## Zr2Hf3Se10, 2D sheet
hybrid DFT (HSE06) results
theoretical width of the largest electronic gap close to E_F: 1.069 eV
theoretical energy gap between occupied and unoccupied states: 1.069 eV

## Ba3SrTa2O9 in P-3m1
DSH results
theoretical width of the largest electronic gap close to E_F: 6.175 eV
theoretical energy gap between occupied and unoccupied states: 6.175 eV

## In7NP6 in Imm2
PBEsol0 results
theoretical width of the largest electronic gap close to E_F: 1.008 eV
theoretical energy gap between occupied and unoccupied states: 1.008 eV

## trigonal Zn2MgSeTe2 in P3m1, trigonal
MS-B86bl results
theoretical width of the largest electronic gap close to E_F: 0.884 eV
theoretical energy gap between occupied and unoccupied states: 0.884 eV

## tetragonal Ga3In2Sb5 in I-4m2, tetragonal, neutral gallium vacancy (V(Ga)) (site 2 of 2), 30-atom cell
hybrid DFT (HSE06) results
theoretical width of the largest electronic gap close to E_F: 0.344 eV
theoretical energy gap between occupied and unoccupied states: 0.000 eV
experiment: undoped Ga0.6In0.4Sb (alloy, F-43m): band gap 0.4 eV (polycrystal, 300 K, electrical and optical)

## trigonal AlIn7N8 in P3m1, trigonal, neutral oxygen interstitial (O(i)), 48-atom cell
hybrid DFT (HSE06) results
theoretical width of the largest electronic gap close to E_F: 1.014 eV
theoretical energy gap between occupied and unoccupied states: 1.014 eV

## BaCa2Ti2H14 in I4/mmm, neutral Ti vacancy, 38-atom cell
hybrid DFT (HSE06) results
theoretical width of the largest electronic gap close to E_F: 2.729 eV
theoretical energy gap between occupied and unoccupied states: 2.729 eV

## rhombohedral Zn6CdSe7 in R3m, rhombohedral, neutral antisite cadmium on the zinc sublattice (Cd(Zn)) (site 3 of 6), 42-atom cell
HISS results
theoretical width of the largest electronic gap close to E_F: 2.372 eV
theoretical energy gap between occupied and unoccupied states: 2.372 eV

## La4MnOS6 in P63mc
HSE12s results
remark: not the ground state
theoretical width of the largest electronic gap close to E_F: 3.385 eV
theoretical energy gap between occupied and unoccupied states: 3.385 eV
highest spin moment of any atom: 4.595 μB

## I in P2/c, neutral Cu interstitial, 32-atom cell
HSE06+D3(BJ) results
theoretical width of the largest electronic gap close to E_F: 0.955 eV
experiment: undoped I (Cmce): band gap 1.3 eV

## orthorhombic SnPb3S2Se2 in Cmmm, orthorhombic, neutral lead vacancy (V(Pb)) (next to 2 S and 4 Se), 32-atom cell
PBE0 results
theoretical width of the largest electronic gap close to E_F: 1.182 eV
theoretical energy gap between occupied and unoccupied states: 1.182 eV

## chalcopyrite silver indium telluride, lutetium substitutional on indium (Lu(In)), 1 in 8
DFT (PBEsol) results
theoretical width of the largest electronic gap close to E_F: 0.277 eV
theoretical energy gap between occupied and unoccupied states: 0.277 eV
experiment: undoped AgInTe2 (I-42d): band gap 0.96 eV

## NaNiAsO4 in R-3, H substituting for O (3-fold site), 1 in 24
HISS results
theoretical width of the largest electronic gap close to E_F: 2.844 eV
theoretical energy gap between occupied and unoccupied states: 2.844 eV
total spin moment per cell: 11 μB
highest spin moment of any atom: 1.772 μB

## triclinic CaGe2O5, rhenium substitutional on germanium (Re(Ge)) (site 1 of 3), 1 in 8
hybrid DFT (HSE06) results
theoretical width of the largest electronic gap close to E_F: 2.329 eV
theoretical energy gap between occupied and unoccupied states: 2.329 eV
total spin moment per cell: 3 μB

## sodalite-type tetracalcium trialuminate, arsenic substitutional on aluminum (As(Al)), 8.33% As
hybrid DFT (HSE06) results
theoretical width of the largest electronic gap close to E_F: 4.438 eV
theoretical energy gap between occupied and unoccupied states: 4.438 eV

## rhombohedral ScKSeTe in R3m, rhombohedral
MS1 results
theoretical width of the largest electronic gap close to E_F: 1.325 eV
theoretical energy gap between occupied and unoccupied states: 1.325 eV

## GaInSeTe, 2D sheet
DFT (LDA) results
theoretical width of the largest electronic gap close to E_F: 0.382 eV
theoretical energy gap between occupied and unoccupied states: 0.382 eV

## hexagonal Ca3Ba3As2P4 in P-62m, hexagonal, lutetium substitutional on barium (Lu(Ba)), 11.1% Lu
hybrid DFT (HSE06) results
theoretical width of the largest electronic gap close to E_F: 0.298 eV
theoretical energy gap between occupied and unoccupied states: 0.000 eV

## MgVO3 in Cmcm, Mo substituting for Mg, 25% Mo
hybrid DFT (HSE06) results
remark: doubtful
theoretical width of the largest electronic gap close to E_F: 1.548 eV

## monoclinic RbSbO2 in C2/c, monoclinic, neutral antimony vacancy (V(Sb)), 32-atom cell
DFT (LDA) results
remark: doubtful
theoretical width of the largest electronic gap close to E_F: 1.399 eV

## monoclinic V2BeO6 in C2, monoclinic, nitrogen substitutional on oxygen (N(O)) (site 3 of 3), 2.78% N
hybrid DFT (HSE06) results
remark: doubtful: the cell isn't fully relaxed
theoretical width of the largest electronic gap close to E_F: 2.711 eV
theoretical energy gap between occupied and unoccupied states: 2.711 eV
total spin moment per cell: 1 μB
highest spin moment of any atom: 0.700 μB

## monoclinic VSrO3 in P21/m, monoclinic, niobium substitutional on vanadium (Nb(V)), 1 in 6
hybrid DFT (HSE06) results
remark: doubtful
theoretical width of the largest electronic gap close to E_F: 1.621 eV

## triclinic Pb7S2Se2Te3 in P-1, triclinic
GW (G0W0@PBEsol) results
theoretical width of the largest electronic gap close to E_F: 0.669 eV
theoretical energy gap between occupied and unoccupied states: 0.669 eV

## monoclinic HgAg2SiS2Se2 in C2, monoclinic, bromine substitutional on sulfur (Br(S)), 1 in 8
hybrid DFT (HSE06) results
theoretical width of the largest electronic gap close to E_F: 0.938 eV
theoretical energy gap between occupied and unoccupied states: 0.000 eV